## tetragonal Ni1 Pd1 Sn1 in P4/nmm
AM05 results
volume: 16 Å³ per atom

## orthorhombic In1 O4 Sc1 Zr2 in Cmmm
r2SCAN results
volume: 13 Å³ per atom

## PbO in Imm2
r2SCAN results
volume: 20 Å³ per atom
measured: PbO (P4/nmm): volume = 19.64 Å³/atom (diffraction)

## trigonal As1 Ga4 P2 Sb1 in P3m1, [1-100] axis strained uniaxially by -2%
PBEsol results
volume: 22 Å³ per atom

## rhombohedral Nb1 S2 in R-3m
rVV10 results
volume: 20 Å³ per atom

## CuHg2ScTe4 in Cm
r2SCAN results
volume: 33 Å³ per atom

## GaAlP2 in C2/m
LDA results
volume: 20 Å³ per atom

## monoclinic Ge1 O4 Ti1 in P2/c
r2SCAN results
volume: 10 Å³ per atom

## tetragonal Ru3 Si2 Ta1 in P4/mmm
PBEsol results
volume: 13 Å³ per atom

## sudovikovite (PtSe2)
r2SCAN+D3(BJ) results
volume: 21 Å³ per atom
measured: volume = 20.18 Å³/atom (diffraction)

## RbIn2BiI6 in R3
vdW-DF3-opt2 results
volume: 47 Å³ per atom

## hexagonal Cd1 Pb1 S1 Se1 in P6_3mc, at p = 1 GPa
SCAN+rVV10 results
volume: 28 Å³ per atom

## monoclinic Ag2CO3, at p = 5 GPa
CAM-B3LYP results
volume: 12 Å³ per atom
measured: Ag2CO3 (P21/m) at ambient pressure: volume = 12.57 Å³/atom (diffraction)

## trigonal Bi2 Sb1 Y3 in P-3m1
LDA results
volume: 29 Å³ per atom

## orthorhombic Cd4 Mg1 O7 Zn2 in Imm2
PBEsol results
volume: 14 Å³ per atom

## cubic Au1 Ga1 La1 Mg1 in F-43m
PET-OMat-S (machine-learned potential) results
volume: 23 Å³ per atom